First-principles data

In the lab, undoped Cs2Ag2TiS4 (P42/mcm) shows an optical gap of 2.44 eV (at an unstated temperature, from optical measurements).
Task: estimate the DFT-PBEsol result for a Nb atom occupying a Ti lattice site in Cs2Ag2TiS4 (P42/mcm, #132) (1/4 substitution) (remark: doubtful: the moment doesn't fit the electron count, so bands are partly filled on this k-mesh).
Answer: computed largest gap near E_F 1.370 eV and computed HOMO-LUMO energy gap ΔE_HL 0.000 eV

Task: estimate the hybrid DFT (HSE06) result for neutral interstitial As in InAl5As6 (C2, #5) (calculated in a cell of 48 atoms).
Answer: computed largest gap near E_F 0.664 eV, computed HOMO-LUMO energy gap ΔE_HL 0.664 eV, total spin moment m_s of the cell 1 μ_B and maximum atom-resolved spin moment 0.193 μ_B

Q: What does evGW0@r2SCAN give for CsZn4P3 (P4/mmm, #123)?
A: The computed largest gap near E_F is 0.965 eV and the computed HOMO-LUMO energy gap ΔE_HL is 0.965 eV.

Task: estimate the DFT (LDA) result for a neutral missing Al atom (site 2 of 2) in GaAl3Sb4 (I-42m, #121) (calculated in a cell of 32 atoms).
Answer: computed largest gap near E_F 0.469 eV and computed HOMO-LUMO energy gap ΔE_HL 0.000 eV

Q: What does hybrid DFT (HSE06) give for MgLaCuP2 (P3m1, #156)?
A: The computed largest gap near E_F is 1.062 eV and the computed HOMO-LUMO energy gap ΔE_HL is 1.062 eV.

Task: estimate the hybrid DFT (HSE06) result for a neutral missing B atom (site 2 of 3) in rhombohedral Fe3B7O13Cl (calculated in a cell of 48 atoms) (remark: doubtful).
Answer: computed largest gap near E_F 0.757 eV

Q: What does r2SCAN+rVV10 give for a neutral missing Mg atom (5-fold site) in Mg3BN3 (P4/mmm, #123) (calculated in a cell of 56 atoms)?
A: The computed largest gap near E_F is 1.099 eV and the computed HOMO-LUMO energy gap ΔE_HL is 0.000 eV.

Task: estimate the hybrid DFT (HSE06) result for a neutral missing Fe atom in CsFe2S3 (C2/m, #12) (calculated in a cell of 24 atoms).
Answer: computed largest gap near E_F 1.165 eV, computed HOMO-LUMO energy gap ΔE_HL 0.699 eV, total spin moment m_s of the cell 2 μ_B and maximum atom-resolved spin moment 3.358 μ_B

Q: What does M05-2X give for a neutral Cd-on-Te antisite defect (site 2 of 3) in Mg2Cd3HgTe6 (P-4m2, #115) (calculated in a cell of 24 atoms)?
A: The computed largest gap near E_F is 1.766 eV and the computed HOMO-LUMO energy gap ΔE_HL is 0.000 eV.

Task: estimate the DFT-PBEsol result for Se substituting for O (3-fold site) in K2Li2RhO4 (C2/m) (1 in 16).
Answer: computed largest gap near E_F 0.703 eV and computed HOMO-LUMO energy gap ΔE_HL 0.000 eV

Q: What does hybrid DFT (HSE06) give for a neutral Si vacancy (site 2 of 2) in Hf3Si3N8 (C2) (28-atom cell) (remark: doubtful: the cell, or its vacuum, may be too small for this result)?
A: The computed largest gap near E_F is 1.591 eV, the computed HOMO-LUMO energy gap ΔE_HL is 0.406 eV, the total spin moment m_s of the cell is 1.999 μ_B and the maximum atom-resolved spin moment is 0.346 μ_B.

Q: What does OFR2 give for ScInGaN3 (Cc, #9)?
A: The computed largest gap near E_F is 2.131 eV and the computed HOMO-LUMO energy gap ΔE_HL is 2.131 eV.